Q: What does r2SCAN give for La2YAl3O9 in P-3m1 (+0.8% uniaxial strain along [11-20])?
A: The volume is 10.6 Å3/atom.

Q: What does PBEsol give for HfAl in P$\bar{6}$m2?
A: The volume is 19.0 Å3/atom.

Task: estimate the optB88-vdW result for OsO$_3$ (osmium trioxide) in Pm$\bar{3}$m.
Answer: volume 13.2 Å3/atom

Q: What does LDA give for cubic silver oxide in Pn$\bar{3}$m?
A: The volume is 16.8 Å3/atom.
Experiment gives it a volume of 17.98 Å³/atom (diffraction).

Q: What does PET-OMat-S (machine-learned potential) give for In2PAs in P-4m2 (at 4 GPa)?
A: The volume is 26.3 Å3/atom.

Q: What does SevenNet-l3i5 (machine-learned potential) give for CoF2 in P42/mnm (+1.6% biaxial strain in the (001) plane)?
A: The volume is 12.4 Å3/atom.
In the lab, unstrained CoF2 (P42/mnm) shows a volume of 11.68 Å³/atom (293 K, diffraction).

Q: What does PBE give for GeSi$_2$N$_4$ in P2$_1$/m (+1.6% (001) biaxial strain)?
A: The volume is 11.6 Å3/atom.

Task: estimate the rev-vdW-DF2 result for SrCu$_2$Sb$_2$ in P4/nmm (+0.5% (001) biaxial strain).
Answer: volume 23.4 Å3/atom